- Fe2O5 in C2/m: PET-OMat-S (machine-learned potential) (remark: not the ground state) volume 12 Å^3/atom
- Li2CdI4 in I-42m, No. 121: PET-OMat-S (machine-learned potential) volume 39 Å^3/atom
- cubic CaHfF6: PET-MAD-S 1.6 (machine-learned potential) volume 19 Å^3/atom
- PdNi2Al in P4/mmm, No. 123: DFT-HSE06 volume 13 Å^3/atom
- BaCrF6 in R-3m, +1% biaxial strain in the (0001) plane: MACE-MPA-0 (machine-learned potential) volume 15 Å^3/atom; vs expt.: unstrained BaCrF6 (R-3m): volume 13.83 Å³/atom (diffraction)
- ordered In0.25Ga0.5Al0.25As in P-42m, No. 111: DFT-HSE06 volume 24 Å^3/atom
- YScCu2Ga2 in P-3m1, at 6 GPa: SevenNet-0 (machine-learned potential) volume 17 Å^3/atom
- SnHg2TeSSe in P2_1, No. 4, under 2 GPa pressure: MACE-MPA-0 (machine-learned potential) volume 26 Å^3/atom
- CaCu4P2 in R-3m, No. 166: DFT-HSE06 volume 15 Å^3/atom
- Ga3AlN4 in P3m1, -1.2% biaxial strain in the (0001) plane: GFN1-xTB (tight binding) volume 13 Å^3/atom
- Bi3GaO in Pm-3m, No. 221: DFT-r2SCAN volume 24 Å^3/atom
- YRhC2 in Amm2: MACE-MPA-0 (machine-learned potential) volume 14 Å^3/atom